First-principles data

When HfZrGeSiO8 (P-1, No. 2) is calculated with HSE06@PBE, the computed band gap is 3.3 eV.

We ran HSE06@PBE on ordered InP0.75As0.25 (Cm, No. 8) (biaxial ε∥ = +0.5%, (010) plane) and found that its computed band gap is 0.9 eV.

When Li2Sr6SbAsO12 (R-3, No. 148) (biaxial ε∥ = -0.8%, (11-20) plane) is calculated with RPBE+D3, the computed band gap is 3.4 eV.

When Cs2PNO6 (Pm) is calculated with PBE0@PBE, the computed band gap is 5.9 eV.

When Mn2FeNi (P4mm) (+4.5% uniaxial strain along [100]) is calculated with revPBE (remark: doubtful), the computed band gap is 0.0 eV.

We ran PBEsol on NiGe2 (Cmce) (-2% biaxial strain in the (001) plane) and found that its computed band gap is 0.0 eV.

When Pb4SnTe5 (I4/mmm, No. 139) is calculated with LAK, the computed band gap is 0.8 eV. When Pb0.8Sn0.2Te (alloy, Fm-3m) is measured, the band gap is 0.21 eV (300 K, p-type, near-surface region, from extrapolation of capacitance curve, electrolyte capacitance-voltage).

When Hf2ZrTiN4 (Pmm2, No. 25) is calculated with r²SCAN, the computed band gap is 0.0 eV.

When HfZr3Si4 (Pmm2) is calculated with PBEsol, the computed band gap is 0.0 eV.

When zinc blende boron phosphide (biaxial ε∥ = +2.4%, (110) plane) is calculated with PBE0, the computed band gap is 2.5 eV. As measured, unstrained BP (F-43m) has a band gap of 2.0 eV (300 K).

We ran LDA on ScGa2AlO6 (R3, No. 146) (biaxial ε∥ = -2.25%, (0001) plane) and found that its computed band gap is 4.6 eV.

We ran HSE06 on zinc blende cadmium telluride (-1% axial strain in the [111] direction) and found that its computed band gap is 1.4 eV. As measured, unstrained CdTe (F-43m) has a band gap of 1.44 eV (298 K).

When RbLi2CuO2 (I4mm, No. 107) is calculated with PBEsol, the computed band gap is 2.4 eV.

We ran PBE0 on YBi2FeO6 (R3, No. 146) (fixed LaBi2FeO6 cell) and found that its computed band gap is 4.1 eV.

When a sheet of ordered Sn0.5Ge0.5Se (isotropic in-plane strain of +3%) is calculated with r²SCAN+rVV10, the computed band gap is 1.4 eV.

When A15 vanadium-gallium is calculated with MS2, the computed band gap is 0.0 eV. As measured, V3Ga (Pm-3n) has a band gap of 0 eV (a metal, no gap).